Q: What does rigid-ion Morse (force field) give for orthorhombic BTO (remark: doubtful)?
A: The cell volume per atom is 13 Å³ per atom.
Experiment gives BaTiO3 (Amm2) a volume of 12.85 Å³/atom (diffraction).

Task: estimate the MACE-MPA-0 (machine-learned potential) result for Zr4C2AsSe [#187].
Answer: bulk elastic modulus 149 GPa

Task: estimate the PET-OMat-S (machine-learned potential) result for Pb4CdS3Se2 [#139] (uniaxial strain ∥ [001]: -1.2%).
Answer: energy relative to the unstrained structure 1.278 meV/atom and tension-positive uniaxial stress -1.277 GPa

Task: estimate the r2SCAN result for HfMnIrRh [#216].
Answer: magnetic moment 1.2 μ_B/atom

Q: What does PBEsol give for BeHg4Se5 [#82]?
A: The isotropic shear modulus μ (Hill approximation) is 18.57 GPa, the polycrystalline Young's modulus (Hill) is 50.13 GPa, the single-crystal elastic constant C11 is 74.64 GPa, the single-crystal elastic constant C12 is 42.14 GPa, the single-crystal elastic constant C13 is 48.57 GPa and the single-crystal elastic constant C33 is 71.69 GPa.

Q: What does PBEsol give for LuAgOSe [P4/nmm]?
A: The lowest Γ-point phonon frequency excluding acoustic modes (imaginary reported as negative) is 25.76 cm⁻¹.

Q: What does HSE06 give for bcc tungsten (uniaxial [111] strain of -2.25%, laterally clamped)?
A: The density of electronic states g(E) within roughly 0.2 eV on either side of the Fermi level is 0.282 states/eV per atom and the mean magnitude of the group velocity on the Fermi surface is 10.39 10⁵ m/s.

Q: What does HSE06 give for BaMgZn2 [#160] (uniaxial [0001] strain of +2%, laterally clamped)?
A: The density of electronic states g(E) within roughly 0.2 eV on either side of the Fermi level is 0.579 states/eV per atom, the mean magnitude of the group velocity on the Fermi surface is 4.961 10⁵ m/s, the energy relative to the unstrained structure is 1.423 meV/atom and the tension-positive uniaxial stress is 0.780 GPa.

Q: What does HSE06+D3 give for ε-indium monoselenide?
A: The lattice parameter a is 4.029 Å, the cell length c is 17.12 Å, the mass density is 5.349 g/cm³, the mean nearest-neighbour distance is 2.640 Å, the distance from indium to the closest atom in its first coordination shell is 2.639 Å and the distance from In to its farthest first-shell neighbor is 2.789 Å.
As measured, it has a = 4.005, c = 16.64 Å (X-ray diffraction). As measured, InSe (rhombohedral, R3m) has a density of 5.59 g/cm³.

Task: estimate the PBEsol result for Sr2FeTaO6 [#123].
Answer: cell volume per atom 12 Å³ per atom
Experiment gives Sr2FeTaO6 (P21/c) a volume of 12.57 Å³/atom (diffraction).

Task: estimate the HSE06@PBE result for rocksalt table salt [#225] (under biaxial strain of +1.5% in the (110) plane).
Answer: calculated minimum direct band gap 6.327 eV
Experimentally, unstrained NaCl (Fm-3m) has a band gap of 8.81 eV.

Q: What does SOGGA give for Ni3Cu2Zn3 [#71] (under biaxial strain of -1.5% in the (001) plane)?
A: The calculated VBM–CBM gap is 0.0 eV.

Q: What does v2-sregTM give for YPd5Se [P4/mmm] (+1.5% uniaxial strain along [001])?
A: The density of electronic states g(E) within roughly 0.2 eV on either side of the Fermi level is 0.485 states/eV per atom.

Task: estimate the PET-OMat-S (machine-learned potential) result for WMo3TiC5 [#38].
Answer: lowest Γ-point phonon frequency excluding acoustic modes (imaginary reported as negative) 99.41 cm⁻¹

Q: What does HSE06+BSE give for palmierite-type Ba3Nb2O8?
A: The Eb^exc of the direct-exciton ground state is 1.226 eV, the energy of the first bright exciton is 5.099 eV and the BSE refractive index at 589 nm is 1.993.

Task: estimate the HSE06+D3 result for osmium(VIII) oxide [#121] (pressurized to 2 GPa).
Answer: ΔV/V0 -14.66 %